DFT results

| compound | symmetry | system | theory | result | experiment |
|---|---|---|---|---|---|
| Ge3C | P-4m2 | +2% uniaxial strain along [100], other dimensions held | PW91 | density of electronic states g(E) within roughly 0.2 eV on either side of the Fermi level 0.112 states/eV per atom | - |
| half-Heusler yttrium platinum antimonide | - | +2% biaxial strain in the (001) plane, other dimensions held | PET-OMat-S (machine-learned potential) | E_strained − E_unstrained 13.12 meV/atom; half-trace of the in-plane stress tensor (compression negative) 4.112 GPa | - |
| W2MoS9 | Cmmm | - | WC | V/N 27 Å³ per atom | - |
| InTe | R3m | - | optB88-vdW | C44 7.95 GPa; Poisson's ratio νH in the Hill approximation 0.270 | - |
| ordered W0.5Mo0.5O3 | P4mm | -1% biaxial strain in the (001) plane | MACE-MPA-0 (machine-learned potential) | E_strained − E_unstrained 3.472 meV/atom; half-trace of the in-plane stress tensor (compression negative) -3.723 GPa | - |
| ordered GaP0.25As0.75 | Pm | - | HSE06@PBE | calculated smallest valence-to-conduction band gap at the same k-point 1.500 eV | GaP0.25As0.75 (alloy, F-43m): band gap = 1.72 eV (film, photoluminescence) |
| B2 PdAl | Pm-3m | - | DFT-PBEsol | density of electronic states g(E) within roughly 0.2 eV on either side of the Fermi level 0.321 states/eV per atom; ⟨vF⟩ 10.30 10⁵ m/s; GH 54.32 GPa; E_Hill 147.2 GPa; C11 202.3 GPa; C12 151.9 GPa | - |
| PtNi3GeSi3 | Pm | +3% uniaxial strain along [100] | DFT-PBE | calculated band gap Eg 0.0 eV | - |
| Li2FeNi3O8 | R-3m | +1.5% biaxial strain in the (0001) plane | DFT (LDA) | calculated band gap Eg 0.0 eV | - |
| cubic STO | - | +2% uniaxial strain along [001], other dimensions held | B3LYP | calculated band gap Eg 3.5 eV | unstrained SrTiO3 (Pm-3m): band gap = 3.2 eV (bulk) |
| wurtzite zinc sulphide | - | - | revPBE | enthalpy of formation -0.7 eV/atom | ZnS (F-43m): formation enthalpy = -206.1 kJ/mol |
| HfTiS4 | P21/m | - | DFT-r2SCAN | d_avg (S site to first-shell neighbours) 2.547 angstrom | - |